| Formula | Space group | System | Functional | Remark | Result | observed |
|---|---|---|---|---|---|---|
| Co3PtGeSi3 | R3 | - | WC | doubtful: it includes the strain energy of another functional's geometry | formation energy -0.45 eV per atom | - |
| MgAg2 | Immm, no. 71 | - | r²SCAN | - | D(E) averaged from about 0.4 eV below to about 0.4 eV above EF 0.259 states/eV per atom | - |
| Pd3In(111) surface | Pm-3m, no. 221 | 9.1 Å thick | WC | doubtful: it includes the strain energy of another functional's geometry | surface energy 1.31 J m⁻² | - |
| Al3GaO6 | R3, no. 146 | Cd-for-Al substitution (Cd_Al) (site 3 of 3), 1 in every 12 substituted | GGA-PBEsol | doubtful | substitution energy E_sub 7.74 eV | - |
| KO3Cl phase II | R3m | - | r²SCAN | - | formation energy -0.83 eV per atom | KO3Cl (P21/m): formation enthalpy -397.73 kJ/mol (298.15 K) |
| Na2LiBi3S6 | C2/m | - | GGA-PBE | - | average volume per atom 23.6 A^3/atom | - |
| Zr2Si(101) surface | I4/mcm, no. 140 | 10.3 Å thick | GGA-PBE | doubtful: it includes the strain energy of another functional's geometry | surface energy 1.97 J m⁻² | - |
| L12-ordered AgAu3 | - | - | GGA-PBEsol | - | mass density 17.21 g/cm^3; avg. NN distance rNN 2.878 Å; lattice parameter a 4.070 Å; mean bond length at the Ag site for 12-fold coordination 2.878 Å; mean bond length at the Au site for 12-fold coordination 2.878 Å | - |
| chalcopyrite AgGaS2(110) surface | I-42d, no. 122 | 18.0 Å thick | PBE+D3(BJ) | - | electron affinity 4.10 eV | - |
| SnC | P6_3mc, no. 186 | N-for-C substitution (N_C) (site 2 of 3), 1 in every 18 substituted | GGA-PBE | doubtful: the moment doesn't fit the electron count, so bands are partly filled on this k-mesh | total spin magnetic moment of the cell 0.874 μB; maximum atom-resolved spin moment 0.064 μB | - |
| α-CdSO4(100) surface | - | 13.0 Å thick | PBE+D3 | - | VBM depth below vacuum 7.62 eV | - |
| Mn2SSe(11-20) surface | P3m1, no. 156 | 6.0 Å thick | GGA-PBEsol | not the ground state | surface energy 0.46 J m⁻² | - |
| Ni2SiO4 | Fd-3m, no. 227 | neutral O-site vacancy (V_O), 28 atoms/cell | GGA-PBE | - | maximum host-atom displacement 0.113 Å | - |
| SiC(11-20) surface | R3m, no. 160 | 4.6 Å thick | r²SCAN | - | surface energy 2.89 J m⁻² | SiC (phase not stated): mean surface energy 2.8 J/m² (ceramic) |
| Cs2GeCS(11-20) surface | P-6m2, no. 187 | 3.6 Å thick | PBE+D3(BJ) | - | calculated energy band gap 0.00 eV | - |
| Sr2MgB2O6 | C2/m, no. 12 | - | MACE-MPA-0+D3(BJ) (machine-learned potential) | - | average volume per atom 11.5 A^3/atom | volume 11.35 Å³/atom (113 K, diffraction) |